Simulation summary

With GGA-PBEsol, we obtain for TaCrAl6 [P4/mmm] an electronic density of states near the Fermi level (within about 0.2 eV) of 0.270 states/eV per atom, a spin polarization near the Fermi level of 7.59 %, a largest local magnetic moment (spin contribution) of 1.470 μ_B, an E_MCA (positive: easy axis, negative: easy plane) of -0.006 meV per atom, a magnetocrystalline anisotropy energy density (positive for an easy axis) of -0.064 MJ/m³ and an orbital magnetic moment of the most magnetic element of 0.004 μ_B.
Calculations on dipotassium pentaselenide [C2/m, No. 12] with HSE yield a calculated band-gap energy of 1.37 eV.
Calculations on SrCa3MgIn3 [R3m] (R3m order with 50% unlike pairs) with HSE yield an electronic density of states near the Fermi level (within about 0.4 eV) of 0.420 states/eV per atom.
Experimentally, unstrained ZnS (16-layer polytype, P63mc) has a volume of 19.78 Å³/atom (diffraction). With Stillinger-Weber (force field), we obtain for zinc(II) sulfide [P63mc, No. 186] ((0001) biaxial strain, ε = +3%) a volume of 20.3 Å3/atom.